Calculated properties

Compound & Symmetry & Case & Method & Remark & Maximum zone-center phonon frequency (no LO-TO splitting) [1/cm] & expt. \\
\hline
trigonal Cu2PbSrO2S2 & No. 156 & - & rVV10 & without LO-TO splitting & 471 & - \\
2H-tantalum disulfide & - & - & rev-vdW-DF2 & without LO-TO splitting & 395 & highest zone-centre phonon = 400 cm⁻¹ (2H, Raman spectroscopy) \\
rhombohedral Ta2CTe2 & No. 166 & - & rVV10 & without LO-TO splitting & 521 & - \\
tetragonal GaAgCa2Te4 & No. 121 & - & PBEsol & without LO-TO splitting & 210 & - \\
LuZnPO & R-3m & - & PBEsol & without LO-TO splitting & 479 & - \\
monoclinic AlNaSe2 & No. 15 & - & PET-OMat-S+D3(BJ) (machine-learned potential) & doubtful: it relaxed to a cell whose proportions differ from the given one's by over 8%; without LO-TO splitting & 410 & - \\
rhombohedral AuBa2N & No. 160 & - & PET-OMAD-S (machine-learned potential) & without LO-TO splitting & 322 & - \\
tetragonal RuNiSrGe2 & No. 119 & under biaxial strain of +3% in the (001) plane, other dimensions fixed & MACE-MPA-0 (machine-learned potential) & without LO-TO splitting & 226 & - \\
tetragonal ordered ZrIn0.5Al0.5 & No. 123 & +0.5% biaxial strain parallel to (100) & LDA & without LO-TO splitting & 311 & - \\
rhombohedral La2MgSiO6 & No. 148 & - & PBEsol & without LO-TO splitting & 756 & - \\
trigonal Al3GaIn2N6 & No. 157 & - & SevenNet-l3i5 (machine-learned potential) & without LO-TO splitting & 694 & - \\
tetragonal ZrTi4C4 & No. 87 & - & r²SCAN & without LO-TO splitting & 642 & - \\
monoclinic W4Nb2TaMo & No. 12 & - & PET-OMat-S (machine-learned potential) & without LO-TO splitting & 277 & - \\
rhombohedral bismuth ferrite & No. 161 & -1% biaxial strain parallel to (10-10) & PET-OMat-S (machine-learned potential) & without LO-TO splitting & 630 & unstrained BiFeO3 (rhombohedral R3c): highest zone-centre phonon = 525 cm⁻¹ (bulk sample, E mode, Raman spectroscopy) \\
MgHg2Sn2Se5 & R3m & - & PBEsol & without LO-TO splitting & 224 & - \\
tetragonal copper aluminum diselenide (CuAlSe2) & No. 84 & +2.25% biaxial strain parallel to (001) & HSE06 & without LO-TO splitting & 441 & - \\
HfZrCu & P4/mmm & - & PBEsol & without LO-TO splitting & 196 & - \\
monoclinic calcium metavanadate (CaV2O6) & No. 12 & - & PBEsol & without LO-TO splitting & 996 & highest zone-centre phonon = 958 cm⁻¹ (powder, Raman spectroscopy) \\
cubic Al2NiMo & No. 225 & +2% biaxial strain parallel to (001) & MACE-MPA-0 (machine-learned potential) & without LO-TO splitting & 323 & - \\
Sc2Zn & I4/mmm & - & PBEsol & without LO-TO splitting & 187 & - \\
Y2RuNi & P4/mmm & - & MACE-MPA-0 (machine-learned potential) & without LO-TO splitting & 189 & - \\
hexagonal LaFBr2 & No. 194 & ε_[11-20] = +0.75%, uniaxial & HSE06+D3 & without LO-TO splitting & 302 & - \\
tetragonal RuNa2ClBr5 & No. 107 & - & r²SCAN & without LO-TO splitting & 328 & - \\
NiTa2O6 & C2/m & - & PBEsol & without LO-TO splitting & 826 & - \\